DFT results

the Nb-Co-Ni-Ag compound NbCo<sub>3</sub>NiAg (space group Cm, No. 8) (Cm atomic arrangement with 42% mixed pairs) was studied in GGA-PBEsol, where its formation energy equals -0.05 eV/atom.
Si<sub>3</sub>GeS<sub>8</sub> (space group I-42m, No. 121) was studied in r2SCAN+rVV10, where its mean electron effective mass equals 0.58 m_e.
Within PBEsol+DMFT, Mo3Se4 (space group R-3) is found to have a largest lasting moment of a d shell in the paramagnet of 0.168 μB, a largest instantaneous moment of a d shell of 1.744 μB and a mass enhancement of the quasiparticles of 1.133.
the tantalum platinum selenide TaPtSe<sub>4</sub> (space group P-3m1, No. 164) (P-3m1 atomic arrangement with 50% mixed pairs) was studied in MS-B86bl (remark: doubtful: it includes the strain energy of another functional's geometry), where its energy relative to the P-3m1 order with 0% unlike pairs equals 72.98 meV/atom.
Pb<sub>4</sub>CdS<sub>4</sub>Te (space group I4/m, No. 87) (under uniaxial strain of +1% in the [100] direction, other dimensions fixed) was studied in r2SCAN meta-GGA (remark: doubtful), where its hole mass (harmonic mean over directions) equals 0.428 m_e.
Within PET-OMAD-S (machine-learned potential), CdHg<sub>2</sub>S<sub>2</sub>Se (space group R3m, No. 160) (remark: without LO-TO splitting) is found to have a highest zone-center phonon frequency of 279 cm-1.
the Fe-Pt-Ni compound Fe<sub>6</sub>PtNi (space group Fm-3m, No. 225) was studied in MACE-MPA-0 (machine-learned potential), where its bulk modulus equals 160 GPa.
LiScTaCoCu2Al3 (space group Pm) (-0.8% biaxial strain in the (001) plane) was studied in HSE06 hybrid DFT, where its density of states within about 0.2 eV of the Fermi level equals 0.456 states/eV per atom, its energy relative to the unstrained cell equals 0.772 meV/atom and its mean in-plane stress, positive in tension equals -1.208 GPa.
Within r2SCAN meta-GGA, the Mg-Ir-Sn compound MgIrSn<sub>2</sub> (space group Cmcm, No. 63) is found to have a volume of 20.4 Å³/atom.
Within HSEsol, Hg3Zn3Se5Te (space group P3m1) is found to have a calculated band gap of 0.45 eV.
Within OFR2, Ruddlesden-Popper Ba<sub>2</sub>ZrO<sub>4</sub> (space group I4/mmm, No. 139) ([001] axis strained uniaxially by +2%) is found to have a volume of 16.8 Å³/atom. Experimentally, unstrained Ba2ZrO4 (I4/mmm) has a volume of 17.16 Å³/atom (diffraction).
Within r2SCAN+rVV10, the strontium manganese bromide Sr<sub>2</sub>MnBr<sub>6</sub> (space group R-3, No. 148) is found to have a largest spin moment on one atom of 4.517 μB.
Within WC, RuH3 (space group Pm-3m) is found to have a density of states within about 0.2 eV of the Fermi level of 0.345 states/eV per atom, a mean Fermi velocity of 5.841 10⁵ m/s, a shear modulus (Hill average) of 110.8 GPa, a Young's modulus (Hill average) of 288.4 GPa, an elastic constant C11 of 514.2 GPa and an elastic constant C12 of 106.8 GPa.
the scandium manganese iron carbide ScMnFe<sub>2</sub>C (space group P4/mmm, No. 123) was studied in PBEsol+DMFT, where its largest lasting moment of a d shell in the paramagnet equals 1.410 μB, its largest instantaneous moment of a d shell equals 2.286 μB and its mass enhancement of the quasiparticles equals 2.647.
Within PET-MAD-S 1.6 (machine-learned potential), IrSnTe4 (space group C2) is found to have a shear modulus (Hill average) of 16.05 GPa, a Young's modulus (Hill average) of 42.17 GPa, a highest zone-centre vibration of the computed cell of 156.5 cm⁻¹, an energy relative to the C2/m order of 8.789 meV/atom, a Poisson's ratio (Hill average) of 0.314 and a longitudinal speed of sound in a polycrystal of 2.707 km/s.
HfZrO4 (space group I41/a) was studied in GGA-PBEsol, where its formation energy equals -3.59 eV/atom.
In<sub>2</sub>GaP<sub>2</sub>As (space group Immm, No. 71) was studied in MS2 (remark: doubtful: it includes the strain energy of another functional's geometry), where its formation energy equals 0.00 eV/atom.
In<sub>5</sub>AlN<sub>3</sub>Sb<sub>3</sub> (space group Amm2, No. 38) was studied in MACE-MPA-0 (machine-learned potential), where its volume equals 21.8 Å³/atom.
Within r2SCAN meta-GGA, LiICl<sub>2</sub> (space group P6<sub>3</sub>/mmc, No. 194) is found to have a hole mass (harmonic mean over directions) of 0.926 m_e.
the manganese cobalt indium nitride MnCo<sub>2</sub>InN (space group P4/mmm, No. 123) was studied in GGA-PBEsol, where its lowest optical phonon at the zone centre (negative if imaginary) equals 147.3 cm⁻¹.
C<sub>8</sub>H<sub>6</sub>N<sub>2</sub>O<sub>2</sub>Te<sub>4</sub> (space group P-1, No. 2) (at p = 8 GPa) was studied in rVV10, where its volume equals 11.4 Å³/atom.
Within GGA-PBEsol, the zinc aluminum tin nitride ZnAl<sub>2</sub>SnN<sub>4</sub> (space group Pm, No. 6) is found to have a mean electron effective mass of 0.17 m_e.
the Rb-K-Sr-Pb compound Rb<sub>3</sub>KSr<sub>2</sub>Pb<sub>2</sub> (space group Pm, No. 6) was studied in r2SCAN meta-GGA, where its density of states within about 0.2 eV of the Fermi level equals 0.508 states/eV per atom.
LaTaN<sub>2</sub>O (space group Fmmm, No. 69) ([100] axis strained uniaxially by +3%) was studied in GGA-PBEsol, where its mean electron effective mass equals 0.34 m_e.
Within GGA-PBEsol, MgP<sub>2</sub>O<sub>6</sub> (magnesium metaphosphate) (space group P-31m, No. 162) is found to have an elastic constant C13 of 54.28 GPa, an elastic constant C33 of 233.9 GPa, an elastic constant C44 of 71.03 GPa, a Poisson's ratio (Hill average) of 0.233, a longitudinal speed of sound in a polycrystal of 9.268 km/s and a transverse speed of sound in a polycrystal of 5.468 km/s.
CdMg7S6Se2 (space group P3m1) (+3% biaxial strain in the (0001) plane, other dimensions held) was studied in HSE06 hybrid DFT, where its calculated smallest direct gap equals 3.284 eV, its energy relative to the unstrained cell equals 16.46 meV/atom and its mean in-plane stress, positive in tension equals 3.544 GPa.
CS<sub>2</sub> (carbon bisulfide) (space group Pbcn, No. 60) was studied in HSE06+D3(BJ) (remark: doubtful: it includes the strain energy of another functional's geometry), where its formation energy equals 0.26 eV/atom.
the Cd-Ag compound CdAg<sub>3</sub> (space group P6<sub>3</sub>/mmc, No. 194) (+1.5% (0001) biaxial strain) was studied in GGA-PBEsol, where its volume equals 17.6 Å³/atom.
the Co-Pt-Ni compound CoPt<sub>6</sub>Ni<sub>5</sub> (space group Cmmm, No. 65) was studied in GGA-PBEsol, where its lattice constant a equals 3.782 Å, its lattice constant b equals 11.37 Å, its lattice constant c equals 7.175 Å, its density equals 16.39 g/cm³ and its mean distance to the nearest neighbour equals 2.599 Å.
Within r2SCAN+rVV10, the nickel copper gold selenide Ni<sub>2</sub>CuAuSe<sub>8</sub> (space group C2/m, No. 12) is found to have a volume of 20.0 Å³/atom.
Within TM, Ag5Cu2Au (space group Amm2) (remark: doubtful: it includes the strain energy of another functional's geometry) is found to have a formation energy of 0.05 eV/atom.
Within optB88-vdW+U+SOC, the yttrium iron sulfide YFe<sub>2</sub>S<sub>6</sub> (space group P-31m, No. 162) is found to have a net magnetic moment of 0.72 μB/atom.